DFT results

At the PBE level, Zr2InS3 [P-3m1] (+0.8% biaxial strain in the (10-10) plane) shows a calculated band gap of 0.00 eV.
According to MACE-MPA-0 (machine-learned potential), Mn2CaSrO6 [Fm-3m] (remark: not the ground state) has a lowest optical phonon at the zone centre (negative if imaginary) of -188.0 cm⁻¹.
At the MACE-MPA-0+D3(BJ) (machine-learned potential) level, Ga2SeS [P3m1] shows a bulk modulus of 36 GPa.
According to GW (G0W0@PBE), SnGeO4 [Cmmm] has a calculated smallest direct gap of 2.093 eV.
At the r2SCAN level, bcc Nb (at 2 GPa) shows a volume of 18.1 Å³/atom. Experiment gives Nb (Im-3m) at ambient pressure a volume of 18.56 Å³/atom (diffraction).
According to MACE-MPA-0 (machine-learned potential), Al2InScO6 [R3] (remark: without LO-TO splitting) has a highest zone-center phonon frequency of 669 cm-1.
According to r2SCAN, HCrO2 [Cmcm] has a volume of 8.4 Å³/atom. Experiment gives HCrO2 (Pmn21) a volume of 7.82 Å³/atom (diffraction).
At the PET-OMat-S (machine-learned potential) level, NiPt2Si6 [P-3m1] shows an elastic constant C11 of 151.8 GPa, an elastic constant C12 of 126.7 GPa, an elastic constant C13 of 141.6 GPa, an elastic constant C33 of 160.4 GPa and an elastic constant C44 of -9.04 GPa.
According to PBEsol, Ta2Al2Pb3BaO12 [I4mm] has an elastic constant C33 of 283.6 GPa, an elastic constant C44 of 112.0 GPa, a Poisson's ratio (Hill average) of 0.251, a longitudinal speed of sound in a polycrystal of 5.987 km/s, a transverse speed of sound in a polycrystal of 3.452 km/s and an elastic Debye temperature of 494.5 K.
At the LDA level, Zr2Hf3S5Te5 [P3m1] (+1% biaxial strain in the (0001) plane) (remark: doubtful) shows a density of states within about 0.4 eV of the Fermi level of 0.212 states/eV per atom.
According to MACE-MPA-0 (machine-learned potential), NbTa2C3 [P-3m1] has a bulk modulus of 367 GPa.
At the PBE+D3(BJ) level, TiSSe [P-3m1] shows a density of 4.495 g/cm³, a mean distance to the nearest neighbour of 2.493 Å, a lattice constant a of 3.380 Å and a lattice constant c of 23.73 Å.
According to HSE06@PBE, ZrHfS4 [Pmmn] has a calculated band gap of 1.73 eV.
According to PBEsol, Ni2AuSbO4 [P2/m] (remark: doubtful) has a formation energy of -0.61 eV/atom.
At the HSE06@PBE level, Zn4GeSiO8 [I-4] shows a calculated band gap of 4.27 eV.
According to PBE, simple cubic Sn has a bulk modulus of 47 GPa. In experiments on Sn (β, I41/amd), the bulk modulus is 58.2 GPa (293 K).